Simulation summary

Au5Cu [P4/mmm] was studied in MS-PBEl, where its density of states within about 0.2 eV of the Fermi level equals 0.272 states/eV per atom.
monoclinic CaGeS2 [Pm] (in the CaGeSe2 lattice) was studied in evGW0@PBEsol, where its calculated band gap equals 1.38 eV.
Ni3In2Se2 [R-3m] (at 8 GPa) was studied in DFT (r2SCAN), where its density of states within about 0.2 eV of the Fermi level equals 0.475 states/eV per atom.
ZrAu [P4/nmm] was studied in r2SCAN-L, where its volume equals 20.2 Å³ per atom.
Within DFT (r2SCAN), FeB-type manganese monoboride [Pnma] (+2% (100) biaxial strain) is found to have a longest distance from Mn to its first shell of neighbours of 2.266 Å and a strain normal to the (100) plane of -1.560 %.
KRb2Nb3O9 [P3m1] was studied in DFT (r2SCAN) (remark: doubtful), where its hole mass (harmonic mean over directions) equals 1.732 m_e.
tetragonal ordered AlP0.5As0.5 [P-4m2] (at p = 4 GPa) was studied in PET-MAD-S 1.6 (machine-learned potential), where its volume equals 20.7 Å³ per atom.
tetragonal Ti2PtIn [P4/mmm] was studied in HISS, where its calculated band gap equals 0.00 eV.
Within BEEF-vdW, hexagonal LuCuGe [P63/mmc] (in the LuCuSi lattice) is found to have a density of states within about 0.2 eV of the Fermi level of 0.294 states/eV per atom.
Within r2SCAN+D3(BJ), trigonal MoSi5C6 [P3m1] is found to have a volume of 10.7 Å³ per atom.
Within rMGGAC, monoclinic Mg3PBrI2 [Pm] is found to have a mean electron effective mass of 0.33 electron masses.
tetragonal SrCu2O2 [I41/amd] was studied in DFT (r2SCAN), where its lowest optical phonon at the zone centre (negative if imaginary) equals 56.80 cm⁻¹, its mean electronic relative permittivity equals 5.559, its long-wavelength refractive index (mean over directions) equals 2.358 and its birefringence (extraordinary less ordinary index) equals -0.070.
tetragonal CaTaNO2 [P4mm] was studied in mBJ (remark: doubtful), where its hole mass (harmonic mean over directions) equals 0.837 m_e.
trigonal NbWIrO9 [P3m1] was studied in DFT (r2SCAN), where its formation energy equals -1.72 eV per atom.
monoclinic Pb4SnS5 [C2/m] was studied in DFT (LDA), where its formation energy equals -0.59 eV per atom.
MgZnSe2 [Pmn21] was studied in DFT (LDA), where its calculated smallest direct gap equals 1.577 eV.
VInPF6 [P3] was studied in N12-SX, where its calculated band gap equals 2.91 eV.
Within vdW-DF2, monoclinic rhodium bromide [C2/m] (remark: without LO-TO splitting) is found to have a highest zone-center phonon frequency of 222 cm⁻¹.
Within MS0, monoclinic ordered In0.75Ga0.25Te0.5Se0.25S0.25 [Cm] is found to have a hole mass (harmonic mean over directions) of 0.298 m_e.
cubic MgZrIrIn [F-43m] was studied in HISS, where its calculated smallest direct gap equals 1.978 eV.
tetragonal Zn2OS [I-42d] was studied in DFT (PBEsol), where its volume equals 15.0 Å³ per atom.
Within rVV10, tetragonal CHN (at p = 3 GPa) is found to have a lowest optical phonon at the zone centre (negative if imaginary) of 277.3 cm⁻¹.
Within r2SCAN+SOC, LaScNi2Sn2 [P-3m1] is found to have a volume of 20.9 Å³ per atom.
epsilon-iron monosilicide (+2% (001) biaxial strain) was studied in hybrid DFT (HSE06), where its calculated smallest direct gap equals 1.497 eV, its energy relative to the unstrained cell equals 13.06 meV/atom and its mean in-plane stress, positive in tension equals 9.766 GPa. Experiment gives unstrained FeSi (cubic FeSi (B20), P213) a smallest direct gap of 0.07 eV (single crystal, 7 K, spectroscopic ellipsometry).
monoclinic elemental chlorine [P21/c] (at p = 1.5 GPa) was studied in rVV10, where its lowest optical phonon at the zone centre (negative if imaginary) equals 80.36 cm⁻¹.
rhombohedral InGa2B2P5 [R3m] was studied in hybrid DFT (HSE06), where its mean electron effective mass equals 0.32 electron masses.
tetragonal VZn2Al [P4/mmm] was studied in DFT (r2SCAN), where its lowest optical phonon at the zone centre (negative if imaginary) equals 167.7 cm⁻¹.
rhombohedral NaLaLi2Cl6 [R3] was studied in r2SCAN+rVV10, where its formation energy equals -2.37 eV per atom.
Within DFT (r2SCAN), tetragonal MoNbCu3Al3 [P4mm] is found to have a density of states within about 0.2 eV of the Fermi level of 0.622 states/eV per atom.
Within hybrid DFT (HSE06), hexagonal Ni3CuSi2 [P6/mmm] (remark: doubtful: it includes the strain energy of another functional's geometry) is found to have a formation energy of -0.24 eV per atom.
Within MACE-MPA-0+D3(BJ) (machine-learned potential), monoclinic LaYMo2N6 [Pm] (+2.4% [001] uniaxial strain, lateral dimensions fixed) is found to have an energy relative to the unstrained cell of 3.924 meV/atom and a uniaxial stress, positive in tension of 3.295 GPa.
Mn5Pb [Cmmm] was studied in optB86b-vdW, where its density of states within about 0.2 eV of the Fermi level equals 1.024 states/eV per atom, its spin polarisation near the Fermi level equals -5.53 % and its largest spin moment on one atom equals 2.971 μB.